Computed values

MgIr3 (P63/mmc) by r2SCAN meta-GGA → volume 14.5 Å³/atom
Y$_{3}$Ni$_{2}$Ga$_{7}$ (Cmmm) by r2SCAN meta-GGA → shear modulus 56 GPa, Young's modulus 140 GPa
ZnBeO$_{2}$ (Pna2$_{1}$) by r2SCAN meta-GGA → shear modulus 87 GPa, Young's modulus 224 GPa
WAl (P4/nmm) by Eliashberg theory (on r2SCAN's linear response, with PBEsol's spin-orbit correction) → Sommerfeld coefficient γ in r2SCAN, with any correction for spin-orbit coupling 2.94 mJ/(mol K²), superconducting temperature by anisotropic Eliashberg theory in r2SCAN, with any correction for spin-orbit coupling 0.0 K, electron-phonon coupling λ 0.32, superconducting temperature by isotropic Eliashberg theory in r2SCAN, with any correction for spin-orbit coupling 0.0 K, product of λ and the phonons' mean square energy in r2SCAN, with any correction for spin-orbit coupling 196 meV², logarithmic mean energy of the phonons that couple 20.9 meV
BaFe$_{2}$As$_{2}$ (Ba122) (I4/mmm) by r2SCAN meta-GGA → volume 21.5 Å³/atom; vs measured: volume 20.43 Å³/atom (293 K, diffraction)
orthorhombic yttrium manganite by r2SCAN+U → free path beyond which half of the heat is carried at 300 K by the Boltzmann equation in r2SCAN+U 26.7 nm, share of the heat-carrying phonons' scattering that is by four-phonon collisions at 300 K by the Boltzmann equation in r2SCAN+U 5.3 %, share of the lattice thermal conductivity in r2SCAN+U at 300 K that is left in grains of 50 nm 64.8 %
Sc$_{4}$Ag$_{3}$Zn (P4/mmm) by DFT (PBEsol) → shear modulus 38 GPa, Young's modulus 100 GPa
(011)-oriented alpha-diniobium carbide surface (Pnma) by r2SCAN meta-GGA → surface energy 2.73 J/m2